Calculated properties

EAM (force field) gives TaWAl2 (Pm) (remark: doubtful: it relaxed to a cell whose proportions differ from the given one's by over 8%) a lowest optical-branch frequency at the BZ center (negative for an imaginary mode) of 74.64 cm⁻¹. DFT-PBEsol gives Li3Tl (Fm-3m) (under 1.5 GPa pressure) a lowest optical-branch frequency at the BZ center (negative for an imaginary mode) of 202.7 cm⁻¹. In the lab, Cu3SbS4 (I-42m) shows a thermal conductivity of 3.4 W/(m K) (polycrystal, 98% dense, 300 K, laser flash) and a thermal conductivity of 2.7 W/(m K) (300 K). DFT-PBEsol gives famatinite Cu3SbS4 (I-42m) a lowest optical-branch frequency at the BZ center (negative for an imaginary mode) of 75.53 cm⁻¹, a directionally averaged lattice thermal conductivity κ_L at 300 K of 7.279 W/(m·K), a phonon thermal conductivity κ_ph in the plane normal to c at 300 K of 7.685 W/(m·K) and an average lattice thermal conductivity of the isotopically pure crystal at 300 K of 7.356 W/(m·K). PET-OMat-S (machine-learned potential) predicts that V4Ni (C2/m) (under biaxial strain of +1.5% in the (001) plane) has a lowest optical-branch frequency at the BZ center (negative for an imaginary mode) of 126.5 cm⁻¹. DFT-r2SCAN gives SrY2Se4 (Fd-3m) a lowest optical-branch frequency at the BZ center (negative for an imaginary mode) of 50.15 cm⁻¹, an average electronic part of the relative permittivity of 4.986, a n_avg (long-wavelength limit, mean over directions) of 2.233 and a linear birefringence (e-ray index minus o-ray index) of 0.000. DFT-HSE06 gives AgGaCl3Br (P1) (uniaxially strained by -2% along [100]) a lowest optical-branch frequency at the BZ center (negative for an imaginary mode) of 24.65 cm⁻¹. SevenNet-l3i5 (machine-learned potential) predicts that B2 CoGa (Pm-3m) (+4.5% shear strain between [001] and [110]) has a lowest optical-branch frequency at the BZ center (negative for an imaginary mode) of 209.8 cm⁻¹. DFT-r2SCAN predicts that TiCu5 (Cmmm) has a lowest optical-branch frequency at the BZ center (negative for an imaginary mode) of 143.2 cm⁻¹.